Task: estimate the LDA result for the (101) surface of Au$_{4}$Cu (I4/mmm) (11.3 Å film).
Answer: electron work function 5.29 eV

Task: estimate the OFR2 result for the (10$\bar{1}$0) surface of V$_{2}$W (P6$_{3}$/mmc) (12.7 Å film).
Answer: electron work function 4.49 eV

Task: estimate the r2SCAN result for the (11$\bar{2}$0) surface of V$_{2}$S$_{3}$ (R$\bar{3}$c) (11.2 Å film) (remark: doubtful: the cells may be in different spin or electronic states, so their differences needn't come from the stated change).
Answer: electron work function 5.37 eV

Task: estimate the vdW-DF3-opt1 result for the (110) surface of ordered YAs$_{0.2}$Sb$_{0.8}$ (I4/mmm) (12.1 Å film).
Answer: electron work function 4.23 eV

Q: What does PBEsol give for the (10$\bar{1}$1) surface of Li$_{3}$In$_{2}$ (R$\bar{3}$m) (3.9 Å film)?
A: The electron work function is 2.84 eV.

Q: What does vdW-DF-cx give for a sheet of TiTe2 (P63mc) (4 layers)?
A: The electron work function is 5.05 eV.
Experimentally, TiTe2 (1T-CdI2 type, P-3m1) has a work function of 5.5 eV ((001) face, very-low-energy electron diffraction).

Q: What does r2SCAN+SOC give for the (100) surface of CaRuCuSi$_{2}$ (I$\bar{4}$m2) (8.0 Å film)?
A: The electron work function is 3.94 eV.

Q: What does vdW-DF2 give for the (11$\bar{2}$0) surface of V$_{2}$CGe (R3m) (8.8 Å film)?
A: The electron work function is 4.47 eV.

Task: estimate the HSEsol result for a (001)-oriented film of CrAl$_{2}$ (about 12 Å thick, with Mg for the outermost Al) (remark: doubtful).
Answer: electron work function 3.97 eV

Task: estimate the PBEsol result for the (100) surface of Mn$_{3}$Zn$_{2}$Ga$_{2}$ (C2/m) (4.5 Å film).
Answer: electron work function 4.39 eV

Task: estimate the LDA result for a 2D form of Ta$_{2}$S.
Answer: electron work function 4.13 eV

Q: What does LDA give for a 2D form of OsO$_{2}$Cl$_{2}$?
A: The electron work function is 7.14 eV.

Q: What does N12 give for the (110) surface of YbB$_{6}$ (Pm$\bar{3}$m) (8.7 Å film)?
A: The electron work function is 4.87 eV.
As measured, YbB6 (Pm-3m) has a work function of 3.13 eV (Richardson constant 2.5 A/cm2K2).

Task: estimate the PBEsol result for the (100) surface of Fe$_{4}$Pt$_{4}$Ni (I4/mmm) (8.1 Å film).
Answer: electron work function 4.88 eV

Task: estimate the LDA result for the (100) surface of Ca4Zn3In (I4/mmm) (7.8 Å film).
Answer: electron work function 2.58 eV

Task: estimate the r2SCAN result for a (110)-oriented film of Cs$_{2}$TcBr$_{6}$ (about 11 Å thick (on the ordered crystal's own axes)).
Answer: electron work function 5.52 eV